1. Pd2InAl3 intermetallic in Fmm2, -1% biaxial strain in the (100) plane: DFT-PBEsol calculated VBM–CBM gap 0.00 eV
2. PbPS3, nanosheet: DFT-PBEsol ionisation energy 6.02 eV
3. WSeTe in Cm, +1.6% biaxial strain in the (001) plane: rVV10 hole effective mass (harmonic mean over directions) 1.203 m₀, strain energy 3.669 meV atom⁻¹, direction-averaged in-plane stress σip (positive for tension) 1.453 GPa
4. cadmium tin antimonide CdSnSb2 in R3m: DFT-PBEsol lattice parameter along the a axis 4.622 Å, lattice constant c 22.29 Å, calculated density 5.732 g/cm^3, mean distance to the closest neighbouring atom 2.783 Å, distance from antimony to the closest atom in its first coordination shell 2.733 Å, maximum distance from Sb to its first-shell neighbors 2.917 Å
5. tin hafnium titanium oxide Sn2HfTiO6 in Amm2: revPBE hole effective mass (harmonic mean over directions) 0.502 m₀
6. PbSb2O6-type SrSb2O6 in P-31m, -3.6% biaxial strain in the (0001) plane: LAK calculated VBM–CBM gap 4.45 eV [experiment: unstrained SrSb2O6 (P-31m): band gap 5.0 eV (powder, optical)]
7. Cs2Ga2SO3 in R-3m: DFT-PBE effective mass of electrons 0.23 m₀
8. Ta3CN2 in Amm2, -2.4% biaxial strain in the (001) plane: DFT-PBEsol near-Fermi-level density of states (DOS, window half-width ≈ 0.2 eV) 0.209 states/eV per atom, strain energy 27.65 meV atom⁻¹, direction-averaged in-plane stress σip (positive for tension) -16.35 GPa
9. indium copper scandium oxide InCuSc2O4 in P-6m2: DFT (LDA) V/N 12.9 Å^3/atom
10. HfMoN2 in P-6m2: DFT-r2SCAN near-Fermi-level density of states (DOS, window half-width ≈ 0.2 eV) 0.603 states/eV per atom
11. Ta2Te3Se, nanosheet: DFT-PBE near-Fermi-level density of states (DOS, window half-width ≈ 0.2 eV) 0.681 states/eV per atom
12. lead tin titanium oxide Pb2SnTiO6 in P4mm, started as P4mm: MACE-MPA-0 (machine-learned potential) V/N 13.8 Å^3/atom
13. SrHg intermetallic in Pm-3m: DFT-PBE elastic constant C44 17.32 GPa, Hill-averaged Poisson ratio 0.269, longitudinal wave speed cL in a polycrystal 2.548 km s⁻¹, aggregate shear-wave velocity VS 1.433 km s⁻¹, elastic Debye temperature θD 148.8 K
14. CoRh2O4 (cobalt rhodite) in Fd-3m, -0.75% biaxial strain in the (001) plane: DFT-PBE calculated density 7.002 g/cm^3, mean distance to the closest neighbouring atom 1.999 Å, distance from cobalt to the closest atom in its first coordination shell 1.973 Å, maximum distance from Co to its first-shell neighbors 1.973 Å, perpendicular strain ε⊥ along the (001) normal 0.836 %
15. BaSb2Te4, nanosheet: DFT-r2SCAN average in-plane Young's modulus Y2D 64.22 N/m
16. cesium lithium tantalum oxide CsLiTa2O6 in Amm2: PBE0@PBE calculated VBM–CBM gap 5.18 eV
17. Mo3Ru6Co in P3m1, -1.5% biaxial strain in the (0001) plane: DFT-PBEsol perpendicular strain ε⊥ along the (0001) normal 1.028 %
18. molybdenum chromium nitride Mo3CrN4 in C2/m, +0.5% uniaxial strain along [0001]: DFT-HSE06 calculated VBM–CBM gap 0.00 eV
19. Cu2WS2Se2, nanosheet, -1.6% biaxial strain in its plane: DFT-PBE mean distance to the closest neighbouring atom 2.299 Å, out-of-plane distance between the outermost atoms 2.759 Å, distance from selenium to the closest atom in its first coordination shell 2.381 Å, maximum distance from Se to its first-shell neighbors 2.446 Å
20. InSbSeTe2, nanosheet, +1.5% biaxial strain in its plane: DFT-PBE (remark: without LO-TO splitting) maximum zone-center phonon frequency (no LO-TO splitting) 167 cm-1
21. Sr3HfTi2O9 in Cmmm: MACE-MPA-0 (machine-learned potential) ΔEf -3.36 eV per atom
22. molybdenum rhenium telluride MoReTe4 in P-6m2: DFT-r2SCAN total magnetic moment per atom 0.16 Bohr magnetons per atom
23. Ge2SiN4 in I-42d, -1.5% uniaxial strain along [100]: DFT-PBE V/N 10.9 Å^3/atom
24. MgTiO3 (magnesium titanate) in P4mm: SCAN V/N 12.3 Å^3/atom [experiment: MgTiO3 (R-3): volume 10.26 Å³/atom (diffraction)]
25. Cr2VWMn4 in R-3m, +2.25% biaxial strain in the (0001) plane, other dimensions held: revPBE near-Fermi-level density of states (DOS, window half-width ≈ 0.2 eV) 1.383 states/eV per atom
26. SiGe in P3m1: GW (G0W0 from PBEsol) calculated smallest valence-to-conduction band gap at the same k-point 1.113 eV
27. SnGeS2Se2 in Pm, +2.4% uniaxial strain along [001]: DFT (LDA) V/N 21.7 Å^3/atom
28. ScAlO3 (scandium aluminate) in Pm-3m: DFT-PBEsol hole effective mass (harmonic mean over directions) 0.631 m₀
29. Zn2SiGeAs4 in Pc: MACE-MPA-0 (machine-learned potential) GH 29.62 GPa, VRH-averaged elastic modulus E 77.80 GPa, Hill-averaged Poisson ratio 0.313, longitudinal wave speed cL in a polycrystal 4.769 km s⁻¹, aggregate shear-wave velocity VS 2.486 km s⁻¹, elastic Debye temperature θD 291.2 K
30. AuAsZr2O6 in P4/mmm, on the lattice of AuSbZr2O6: DFT-PBEsol near-Fermi-level density of states (DOS, window half-width ≈ 0.2 eV) 0.255 states/eV per atom
31. magnesium zinc oxide Mg5ZnO6 in P31m, +0.75% shear strain between [11-20] and [0001]: DFT-PBE effective mass of electrons 0.33 m₀
32. tantalum vanadium oxide TaVO5 in I4mm: revTPSS calculated VBM–CBM gap 0.24 eV